Calculated properties

Compound, Space group, Case, Functional, Theoretical band gap E_g [eV], measured
RbAuSe, #63, -, LDA, 1.57, -
LaLu5IrSe2, #38, -, HSE06, 0.00, -
TiSnTaS6, #146, "+1.6% equibiaxial strain in (0001), other strain components zero", rVV10, 0.00, -
LiScTe2, Pmma, -, r²SCAN+D3(BJ), 0.00, -
L21 MnFe2Si, -, -, r²SCAN, 0.00, -
zinc dioxide (ZnO2), #136, -, HSE06, 0.00, "ZnO2 (Pa-3): band gap = 4.6 eV (nanostructure, optical absorption)"
SrRhIrGe2, #119, +1% (110) biaxial strain, r²SCAN, 0.00, -
Cd5Mg2Te7, #160, -, AM05, 0.97, -
NpSn3, Pm-3m, -, optPBE-vdW, 0.00, "band gap = 0 eV (a metal, no gap)"
stannite Cu2HgGeS4, #121, uniaxially strained by +2% along [100], r²SCAN, 0.25, "unstrained Cu2HgGeS4 (high-temperature orthorhombic, Pmn21): band gap = 1.6 eV"
Ba2Sr2TiGeS8, #6, -, HSE06, 3.32, -
Co6CuAg, #25, at 10 gigapascals, HSE06, 0.00, -